Calculated properties

Formula  Space group  Functional  Electronic permittivity by r2SCAN  measured
AlGeSe  R-3m  DFT-r2SCAN  7.56  -
Sn2B2O7  C2/m  DFT-r2SCAN  3.78  -
MgSiO3  R32  DFT-r2SCAN  3.08  MgSiO3 (Pbca): electronic permittivity 2.69 (along b, 60 K, polarised infrared reflectance)
Ca2SnS4  P2/m  DFT-r2SCAN  9.45  -
S  I222  DFT-r2SCAN  4.29  -
ramsdellite TiO2  -  DFT-r2SCAN  5.73  TiO2 (rutile, P42/mnm): electronic permittivity 7.37 (weighted mean over directions)
ZnTiN2  Pmc21  DFT-r2SCAN  7.38  -
low-temperature GeS2  Fdd2  DFT-r2SCAN  4.84  -
AlPO4  P42/mnm  DFT-r2SCAN  1.91  AlPO4 (P3221): electronic permittivity 2.35 (along c, optical value quoted from Weber's handbook)
BaCl2  R-3m  DFT-r2SCAN  2.36  -
Y2O3  I-42d  DFT-r2SCAN  3.81  Y2O3 (Ia-3): electronic permittivity 3.64
ZnBe3P2N6  P1  DFT-r2SCAN  4.55  -